crystal; symmetry; system; experimental value; functional; remark; result
TiCo₂Al; P4/mmm; +1% biaxial strain parallel to (001); -; PBE; doubtful; "electronic density of states near the Fermi level (within about 0.2 eV) 0.610 states/eV per atom; spin polarization P close to the Fermi level 34.86 %"
CoPd; R3̄m; under uniaxial strain of +2.25% in the [0001] direction; unstrained CoPd (alloy, Fm-3m): ordered moment = 2 μB (for Co, neutron diffuse scattering); revTPSS; -; "electronic density of states near the Fermi level (within about 0.2 eV) 1.139 states/eV per atom; average Fermi velocity 3.561 10⁵ m/s; spin polarization P close to the Fermi level -72.82 %; largest local magnetic moment (spin contribution) 1.971 μB"
WPtSe₂Te₂; P3m1; -; -; PBE+D3(BJ); -; electronic density of states near the Fermi level (within about 0.2 eV) 0.464 states/eV per atom
Ti₂VS₄Se₂; P3m1; -2% biaxial strain parallel to (0001); -; LDA; -; "electronic density of states near the Fermi level (within about 0.2 eV) 0.522 states/eV per atom; largest local magnetic moment (spin contribution) 0.001 μB; spin polarization P close to the Fermi level 0.70 %"
Hf4CN3; Cmmm; +1% biaxial strain in the (001) plane; -; PBE; -; "electronic density of states near the Fermi level (within about 0.2 eV) 0.275 states/eV per atom; strain energy per atom 3.892 meV per atom; mean biaxial stress (tension positive) 5.093 GPa"
quaternary Heusler CrFeCoGa; F-43m; -; -; PBEsol; doubtful; "electronic density of states near the Fermi level (within about 0.2 eV) 1.363 states/eV per atom; spin polarization P close to the Fermi level -3.15 %; largest local magnetic moment (spin contribution) 2.217 μB"
AuCuSn8; C222; -1% biaxial strain in the (001) plane; -; PBE; -; "electronic density of states near the Fermi level (within about 0.2 eV) 0.440 states/eV per atom; strain energy per atom 2.090 meV per atom"
TaAlAs; C2; at the lattice parameters of TaGaAs; -; PBE; -; electronic density of states near the Fermi level (within about 0.2 eV) 0.469 states/eV per atom
layered perovskite Sr₂MoO₄; I4/mmm; -; -; LDA; -; electronic density of states near the Fermi level (within about 0.2 eV) 0.355 states/eV per atom
Sr₂Zn₄TlIn; R3̄m; -; -; PBE; -; electronic density of states near the Fermi level (within about 0.2 eV) 0.348 states/eV per atom
Sn₂SbNbO₆; Pmm2; at the lattice parameters of Pb₂SbNbO₆; -; r2SCAN; -; electronic density of states near the Fermi level (within about 0.2 eV) 0.226 states/eV per atom
rock-salt ScN; Fm-3m; -2.4% uniaxial strain along [110]; -; RPBE; -; "electronic density of states near the Fermi level (within about 0.2 eV) 0.019 states/eV per atom; strain energy per atom 8.152 meV per atom; uniaxial stress σ (positive in tension) -9.169 GPa"
RhPt; R3̄m; +0.8% biaxial strain parallel to (0001); -; PBE; -; "electronic density of states near the Fermi level (within about 0.2 eV) 1.774 states/eV per atom; average Fermi velocity 4.070 10⁵ m/s; strain energy per atom 2.422 meV per atom; mean biaxial stress (tension positive) 3.482 GPa"
TiVCu₂; Pmm2; -; -; PBE; -; "electronic density of states near the Fermi level (within about 0.2 eV) 0.790 states/eV per atom; average Fermi velocity 3.271 10⁵ m/s"
Cs₂AgGaCl₆; P4/mmm; under an applied pressure of 4 GPa; -; PBE; -; electronic density of states near the Fermi level (within about 0.2 eV) 0.102 states/eV per atom
Ti₂MoIrSi₄; Pm; -4.5% biaxial strain parallel to (001); -; r2SCAN; doubtful: the average over energy may be far from the value at the Fermi level itself, and can even change the other way; electronic density of states near the Fermi level (within about 0.2 eV) 0.422 states/eV per atom